Calculated properties

lithium magnesium nitride (No. 82) by r2SCAN → atomic volume 10 Å^3/atom
C15 Pt₂Pu by PBE → atomic volume 19 Å^3/atom [experiment: volume = 18.53 Å³/atom (diffraction)]
Bi₂HgCs₆ (No. 225) by PBE → atomic volume 59 Å^3/atom
MnNiRb₂Br₆ (No. 225) by r²SCAN+U+rVV10 → atomic volume 28 Å^3/atom
K₃TcO₂C₄N₄ (No. 2) by r2SCAN → atomic volume 19 Å^3/atom [experiment: volume = 18.93 Å³/atom (90 K, diffraction)]
NaPtSb (P63/mmc) by r²SCAN+rVV10 → atomic volume 19 Å^3/atom
CdPdF4 (I4/mcm) by r2SCAN → atomic volume 13 Å^3/atom
SrCdTl (Pnma) by r2SCAN → atomic volume 30 Å^3/atom
TcRbF₄ (No. 15) by PBE0 → atomic volume 18 Å^3/atom
Fe₃MnN₄ (No. 121) by r2SCAN → atomic volume 11 Å^3/atom
tin(II) oxalate (No. 15) by PBE → atomic volume 17 Å^3/atom
IrCaN (No. 198) by PBE → atomic volume 15 Å^3/atom
Mn3Cr2S8 (Imm2) by r²SCAN+rVV10 → atomic volume 19 Å^3/atom
FeMn₂CaSr₃O₁₀ (No. 107) by r2SCAN → atomic volume 12 Å^3/atom
AlZnSbTe (No. 25) by HSEsol → atomic volume 28 Å^3/atom
Zr₂ZnNaF₁₁ (No. 12) by PBE → atomic volume 15 Å^3/atom [experiment: volume = 13.96 Å³/atom (293 K, diffraction)]